As measured, Ti3SiC2 (P63/mmc) has a volume of 11.96 Å³/atom (diffraction). hybrid DFT (HSE06) gives Ti3SiC2 MAX phase a mean atomic volume of 11.8 A^3/atom.

DFT (r2SCAN) gives monoclinic K3SmAs2S8 [C2/c] a formation energy from the elements of -1.09 eV/atom.

optB88-vdW predicts that monoclinic K3Ta2AsSe11 [Cc] has a formation energy from the elements of -0.76 eV/atom.

SCAN gives rhombohedral Na3Li(SO4)2·6H2O [R3c] a mean atomic volume of 9.3 A^3/atom.

When PrNi5 (P6/mmm) is measured, the volume is 14.12 Å³/atom (diffraction). HSEsol gives hexagonal PrNi5 intermetallic [P6/mmm] a mean atomic volume of 13.6 A^3/atom.

In the lab, Sb2S3 (Pnma) shows a static permittivity of 180 (stibnite, along c, 298 K, eps33, at 1 kHz). PBE0 predicts that stibnite Sb2S3 [Pnma] has an εs of 80.6.

Experiment gives PbCrO4 (P21/c) b = 7.406 Å (4.5 K, time-of-flight neutron powder diffraction, on the paper's own axes). MS2 gives crocoite (PbCrO4) a lattice parameter a of 6.765 Å, a length of lattice vector b of 7.434 Å, a lattice parameter c of 8.704 Å and a lattice parameter β of 126.84 degrees.

In experiments on Li2In2GeS6 (Cc), a = 12.165, b = 7.084, c = 12.131 Å (single crystal, 296 K, single-crystal diffraction, on the paper's own axes). DFT-PBEsol predicts that monoclinic Li2In2GeS6 [Cc] has a lattice parameter a of 12.154 Å, a length of lattice vector b of 7.092 Å, a lattice parameter c of 12.123 Å and a lattice parameter β of 110.36 degrees.

As measured, PdAu3 (alloy, Fm-3m) has a formation enthalpy of -32 kJ/mol (298 K, direct reaction calorimetry). PET-OMat (a learned potential that was trained on PBE), at its own relaxed structure and not DFT's predicts that L12 PdAu3 [Pm-3m] has a formation energy from the elements of -0.10 eV/atom.

When Cu3Au (Pm-3m) is measured, the C11 is 190.7 GPa (fcc, single crystal, ordered) and the C12 is 135 GPa (L1_2, single crystal, 298 K). When Cu3Au (fcc, Fm-3m) is measured, the Young's modulus is 114.74 GPa (polycrystal). SCAN gives auricupride (Cu3Au) an orientation-averaged shear modulus G of 55.0 GPa, an orientation-averaged Young's modulus of 149 GPa, an aggregate Poisson's ratio of 0.350, an elastic modulus C11 of 210 GPa, an elastic modulus C12 of 143 GPa and an elastic modulus C13 of 143 GPa.

rVV10 gives full-Heusler Ni2VSn a formation energy from the elements of -0.07 eV/atom.

r2SCAN+D4 predicts that cubic Rb2SnBr6 has a formation energy from the elements of -1.39 eV/atom.

DFT (r2SCAN) predicts that monoclinic Bi4O3(BO3)2 [P21/c] has an energy required to separate the solid into free neutral atoms of 4.90 eV/atom.

BLYP predicts that Bi2Mo2O9 [P21/c] (remark: of the electrons alone, at long wavelengths) has a refr. index of 2.22 and a birefringence of 0.0301.

When BiSI (Pnma) is measured, the formation enthalpy is -121.7 kJ/mol (powder, 298 K, EMF of concentration cells). DFT-PBE gives demicheleite-(I) (BiSI) [Pnma] (remark: it relaxed far from the starting structure) a formation energy from the elements of -0.41 eV/atom.

As measured, Pt5Se4 (P21/c) has a formation enthalpy of -265.4 kJ/mol (298 K). revTPSS gives Pt5Se4 [P21/c] a formation energy from the elements of -0.20 eV/atom.

revTPSS predicts that TiFe [Pm-3m] has a Ti spin moment of 0.00 Bohr magnetons and a Fe spin moment of 0.00 Bohr magnetons.

r2SCAN, Reuss's bound, as under hydrostatic pressure predicts that alpha-BeH2 has a K0 of 25 GPa.

As measured, Re (P63/mmc) has a volume of 14.71 Å³/atom (diffraction). revPBE+D3 predicts that hcp Re [P63/mmc] has a mean atomic volume of 14.5 A^3/atom.

When MnNiSb (F-43m) is measured, the saturation moment per atom is 1.31 μB (cubic, low temperature). MS2 gives half-Heusler MnNiSb [F-43m] a magnetization M of 1.34 μ_B/atom.

In experiments on Cs2NaFeCl6 (Fm-3m), the optical gap is 2.1 eV (roughly, at room temperature, by optical absorption and photoluminescence, on a single crystal). LAK predicts that double perovskite Cs2NaFeCl6 [Fm-3m] (on the r2SCAN+U+rVV10 structure) has a calculated Eg^dir of 2.00 eV.

Experiment gives Ag2MoI4O14 (C2/c) a volume of 14.80 Å³/atom (293 K, diffraction). r2SCANh gives monoclinic Ag2MoI4O14 [C2/c] a mean atomic volume of 14.8 A^3/atom.

Experiment gives ZnAs2 (P21/c) a = 9.287, b = 7.691, c = 8.01 Å (X-ray diffraction, on the paper's own axes). revTPSS gives monoclinic ZnAs2 a lattice parameter a of 9.276 Å, a length of lattice vector b of 7.686 Å, a lattice parameter c of 8.019 Å and a lattice parameter β of 102.49 degrees.

As measured, CaC2 (P-1) has a volume of 16.32 Å³/atom (diffraction). r2SCAN+D3 gives tetragonal calcium carbide CaC2 [I4/mmm] a mean atomic volume of 15.7 A^3/atom.

rev-vdW-DF2 gives orthorhombic europium fluoride EuF3 [Pnma] a magnetization M of 1.50 μ_B/atom.

Experimentally, CaO (Fm-3m) has a band gap of 7.0 eV (NaCl type, approximate value). CAM-B3LYP gives rock salt CaO [Fm-3m] (on the r2SCAN structure) a calculated band gap Eg of 8.53 eV.

When HoVO4 (I41/amd) is measured, the bulk modulus is 143 GPa (powder, high-pressure X-ray diffraction in argon). DFT-PBE gives zircon-type HoVO4 a K0 of 131 GPa.

Experimentally, Cs2CuCl4 (Pnma) has a = 9.769, b = 7.607, c = 12.381 Å (diffraction, on the paper's own axes). DFT-PBEsol gives orthorhombic cesium copper chloride Cs2CuCl4 [Pnma] a lattice parameter a of 9.739 Å, a length of lattice vector b of 7.528 Å and a lattice parameter c of 12.121 Å.

OFR2 gives vulcanite CuTe [Pmmn] a longitudinal elastic wave velocity of 2.31 km/s, a transverse sound speed cT of 1.32 km/s and a θ_Debye of 145 K.

DFT (LDA) gives cubic GdPdBi intermetallic [F-43m] a mean atomic volume of 23.9 A^3/atom.

revPBE predicts that zircon-type ErPO4 (remark: 4f levels left out) has a calculated band gap Eg of 5.88 eV.

In the lab, Si (Fd-3m) shows a zone-centre TO phonon of 520 cm⁻¹ (diamond, single crystal, Raman) and a zone-centre LO phonon of 520 cm⁻¹ (Raman scattering). LAK predicts that diamond cubic Si [Fd-3m] has a zone-center TO phonon frequency of 524 cm-1 and a longitudinal-optical (LO) phonon frequency at the Brillouin zone center of 524 cm-1.